We ran SCAN on AgCu7 [P-6m2] and found that its calculated VBM–CBM gap is 0.0 eV.
We ran SevenNet-0 (machine-learned potential) on CdGa₂HfO₆ [P6̄m2] and found that its formation energy from the elements is -1.8 eV per atom.
We ran DFT-PBEsol on YScO4 [Cm] and found that its v_t (polycrystal) is 3.930 km s⁻¹ and its Debye temperature from elastic wave velocities is 579.0 K.
We ran hybrid DFT (HSE06) on SnTiF₆ [Fm3̄m] (remark: doubtful: it includes the strain energy of another functional's geometry) and found that its formation energy from the elements is -3.1 eV per atom.
We ran DFT (r2SCAN) on BeCd₅O₆ [P3m1] and found that its hole effective mass m_h* harmonically averaged over directions is 0.340 m_0.
When PdPtMnTe₆ [P312] is calculated with DFT-PBEsol, the density of states within about 0.2 eV of the Fermi energy is 0.567 states/eV per atom, the spin polarization P close to the Fermi level is -25.34 % and the maximum site-projected spin moment is 2.774 μB.
When Mg3Cd2ZnSe6 [P3m1] is calculated with PET-OMat-S (machine-learned potential), the volume per atom is 27 Å³/atom.
We ran DFT (r2SCAN) on Ba3SrNi4O8 [Imm2] (remark: doubtful) and found that its hole effective mass m_h* harmonically averaged over directions is 1.322 m_0.
We ran r²SCAN-L on Sr₂AuZn [P2₁/m] and found that its density of states within about 0.2 eV of the Fermi energy is 0.723 states/eV per atom.
We ran DFT (r2SCAN) on zinc aluminate spinel [Fd3̄m] and found that its calculated VBM–CBM gap is 4.8 eV.
We ran HSE06+D3(BJ) on C₁₂H₁₂Cl₄AuN₂ [P1̄] (remark: doubtful: a missing or small moment may come from starting with too little spin, or none) and found that its calculated VBM–CBM gap is 0.0 eV.
We ran hybrid DFT (HSE06) on NpNi2 [R-3m] and found that its density of states within about 0.4 eV of the Fermi energy is 0.403 states/eV per atom and its maximum site-projected spin moment is 3.435 μB.
We ran PET-OMat-S (machine-learned potential) on Mn₂Zr₂CSi₂ [I4/mmm] and found that its bulk modulus B_0 is 155 GPa.
Experiment gives unstrained Si (Fd-3m) a hole mass of 0.49 m_e (300 K). When hexagonal diamond Si [P63/mmc] (+1.5% shear strain between [0001] and [1-100]) is calculated with DFT (r2SCAN), the hole effective mass m_h* harmonically averaged over directions is 0.261 m_0, the strain energy E_s is 0.758 meV/atom and the shear stress σ_s is 0.804 GPa.
When Mg₂Zn₂SeTe₃ [P4̄m2] is calculated with hybrid DFT (HSE06), the ρ_calc is 4.495 g/cm³, the mean NN distance is 2.654 Å, the a-axis lattice constant is 4.360 Å, the cell parameter along the c axis is 12.46 Å and the mean distance between the magnesium site and the 4 closest atoms is 2.766 Å.
When CO₂ (carbon dioxide) [P4₂/mnm] (pressurized to 8 GPa) is calculated with r²SCAN+D3(BJ) (remark: doubtful), the hole effective mass m_h* harmonically averaged over directions is 1.810 m_0.
We ran v2-sregTM on SrPb₃V₂O₈ [Amm2] and found that its magnetization M is 0.1 Bohr magnetons per atom.
We ran GLLB-SC on Cd₄GeSiO₈ [P2/m] (under biaxial strain of +2.4% in the (010) plane, other dimensions fixed) and found that its hole effective mass m_h* harmonically averaged over directions is 2.236 m_0.
We ran rVV10 on PbAt₂ [R3̄m] and found that its hole effective mass m_h* harmonically averaged over directions is 0.388 m_0.
When Ta2Ir3Co3 [Pm] (on the lattice of Mo2Ir3Co3) is calculated with DFT-PBEsol, the reflectance R at λ = 589 nm is 57.98 %, the 589 nm refractive index is 4.850, the extinction coefficient κ (λ = 589 nm) is 3.456, the 193 nm refractive index is 1.378 and the extinction coefficient κ (λ = 193 nm) is 2.562.
When FrCs₃H₄O₄ [P1] (ordered P1 structure with 40% unlike-atom pairs) is calculated with hybrid DFT (HSE06), the E_rel (reference: P1 ordering, 50% unlike pairs) is -0.254 meV/atom.
When Sc₆Mn₃AlGa₂C₃ [C2/m] (uniaxial strain ∥ [100]: -0.8%) is calculated with DFT (r2SCAN), the longest C bond length in the first coordination shell is 1.844 Å and the mean strain normal to the load axis is 0.229 %.
When unstrained NaBF4 (Cmcm) is measured, the volume is 12.11 Å³/atom (diffraction). We ran DFT-PBEsol on ferruccite (sodium tetrafluoroborate) (uniaxial strain ∥ [001]: -1.2%) and found that its volume per atom is 12 Å³/atom.
When Co8Ge [I4/mmm] is calculated with PET-OMat-S (machine-learned potential), the elastic stiffness constant C44 is 114.8 GPa, the isotropic Poisson ratio (VRH) is 0.283, the longitudinal acoustic velocity (polycrystalline average) is 5.535 km s⁻¹, the v_t (polycrystal) is 3.045 km s⁻¹ and the Debye temperature from elastic wave velocities is 452.9 K.
When Ti₅CN₄ [R3̄m] is calculated with MACE-MPA-0 (machine-learned potential), the volume per atom is 10 Å³/atom.
We ran vdW-DF-cx on In2Al2STe3 [P3m1] and found that its electron band mass is 0.15 m_0.
When Zn₂Si₂PSb₂As [C2] (ε_biax = +1.5% in the (001) plane) is calculated with DFT (r2SCAN), the strain energy E_s is 4.217 meV/atom and the ⟨σ_∥⟩ (tension positive) is 1.907 GPa.
We ran DFT-PBEsol on W₂P₃ [C2/m] (keeping the W₂As₃ lattice) and found that its density of states within about 0.2 eV of the Fermi energy is 0.370 states/eV per atom.
We ran vdW-DF2 on In₃Ga₅Sb₅As₃ [Pmm2] (ε_biax = +1% in the (100) plane) and found that its calculated VBM–CBM gap is 0.0 eV.
We ran SevenNet-0 (machine-learned potential) on Fe6In2SnSb [P-6m2] and found that its formation energy from the elements is 0.1 eV per atom.
We ran PET-MAD-S 1.6 (machine-learned potential) on Nb₁₁Mo [Immm] (remark: without LO-TO splitting) and found that its highest Γ-point phonon frequency is 196 cm-1.
We ran CHGNet 0.3.0 (machine-learned potential) on Mo2IrO6 [P-3m1] (remark: not the ground state) and found that its volume per atom is 10 Å³/atom.